Simulation summary

Formula & Symmetry & System & Theory & Remark & Result & measured \\
\hline
Cd4 Cu1 Pt1 & P4/mmm, no. 123 & - & r2SCAN-L & doubtful & energy of mixing from PtCd2 and CuCd2 in the Fm-3m structure 6.859 meV/atom & - \\
akimotoite (MgSiO3) & R-3 & - & rigid-ion Morse (force field) & without LO-TO splitting & highest zone-center phonon frequency 919 cm⁻¹ & highest zone-centre phonon 802 cm⁻¹ (powder, 293 K, Raman spectroscopy) \\
As1 Cl2 I1 Zn3 & Pm, no. 6 & in the unit cell of Zn$_{3}$PCl$_{2}$I & PBEsol & doubtful & static dielectric constant 8.8 & - \\
L12 Mn3Ge & Pm-3m & +2.4% uniaxial strain along [001] & HSE06 & doubtful; without LO-TO splitting & highest zone-center phonon frequency 225 cm⁻¹ & - \\
β-beryllium monoxide & - & under biaxial strain of +4.5% in the (110) plane & r2SCAN & - & energy relative to the unstrained cell 41.82 meV/atom; mean in-plane stress, positive in tension 19.67 GPa & - \\
nickel monosilicide & P4/nmm, no. 129 & in the unit cell of PdSi & HSE06 & - & lowest optical phonon at the zone centre (negative if imaginary) 128.2 cm⁻¹ & - \\
Hf2 Mg1 Ti1 & P4/mmm, no. 123 & - & MACE-MPA-0 (machine-learned potential) & - & elastic constant C44 67.22 GPa; Poisson's ratio (Hill average) 0.311; longitudinal speed of sound in a polycrystal 4.125 km/s; transverse speed of sound in a polycrystal 2.163 km/s; elastic Debye temperature 261.1 K & - \\
barium yttrium oxide & Cmcm, no. 63 & - & HSEsol & - & calculated smallest direct gap 4.349 eV & - \\
hexagonal perovskite Ba$_{5}$Ta$_{4}$O$_{15}$ & - & uniaxial strain ε = +1.6% along [1$\bar{1}$00] & PET-OMat-S (machine-learned potential) & - & lowest optical phonon at the zone centre (negative if imaginary) 50.68 cm⁻¹ & - \\
Pd1 Pt2 Sb2 & R$\bar{3}$m, no. 166 & [1$\bar{1}$00] axis strained by +2%, remaining dimensions unchanged & PBEsol & - & lowest optical phonon at the zone centre (negative if imaginary) 67.19 cm⁻¹ & - \\
Au2 Ba1 Bi2 Ca1 & C2/m, no. 12 & - & HSE12s & - & calculated band gap 0.00 eV & - \\
B4 zinc monoxide & - & under biaxial strain of -1.5% in the (10$\bar{1}$0) plane & HSE06 & - & calculated band gap 2.52 eV & unstrained ZnO (P63mc): band gap 3.37 eV (300 K) \\